La<sub>4</sub>InSbS<sub>9</sub> [P4<sub>1</sub>2<sub>1</sub>2, no. 92], structure from r2SCAN relaxation; DFT-HSE06; calculated minimum direct energy gap: 3.20 eV; vs measured: optical gap = 2.07 eV
BiPS4 [Ibca]; HSE06, corrected for spin-orbit coupling; calculated minimum direct energy gap: 2.10 eV
2H-SnS2 [P-3m1], on the r2SCAN+rVV10 structure; DFT-HSE06; calculated VBM–CBM gap: 2.32 eV; vs measured: band gap = 2.3 eV (hexagonal)
Th2Se5 [Pbcn], on the r2SCAN structure; HSE06 with spin-orbit coupling; calculated VBM–CBM gap: 1.33 eV
α-NiS [P63/mmc]; OFR2; net magnetization: 0.00 μ_B/atom
Li<sub>2</sub>MoO<sub>3</sub>(TeO<sub>3</sub>) [P2<sub>1</sub>/c, no. 14]; r2SCAN+rVV10; mean atomic volume: 11.9 Å³ per atom; vs measured: volume = 12.17 Å³/atom (293 K, diffraction)
Pb<sub>3</sub>BiV<sub>3</sub>O<sub>12</sub> [Cc, no. 9]; r2SCAN+D4; E<sub>form</sub>: -2.14 eV per atom
cubic perovskite CaTiO<sub>3</sub>; optB88-vdW; mean atomic volume: 11.6 Å³ per atom; vs measured: CaTiO3 (Pnma): volume = 11.18 Å³/atom (diffraction)
NdPO<sub>4</sub> [P2<sub>1</sub>/c, no. 14]; DFT-HSE06 (remark: of the electrons alone, at long wavelengths); optical refractive index: 1.78; optical birefringence: 0.0676; vs measured: refractive index = 1.793 (monazite, at 589 nm, least principal value, natural mineral)
cubic double perovskite Ba<sub>2</sub>MgWO<sub>6</sub>, structure from r2SCAN relaxation; B3LYP; calculated VBM–CBM gap: 4.70 eV
ZrSi<sub>2</sub> [Cmcm, no. 63]; r2SCANh; E<sub>form</sub>: -0.68 eV per atom; vs measured: formation enthalpy = -162 kJ/mol
PtSe<sub>2</sub> [P-3m1, no. 164]; DFT (LDA); mean atomic volume: 19.3 Å³ per atom; vs measured: volume = 20.18 Å³/atom (diffraction)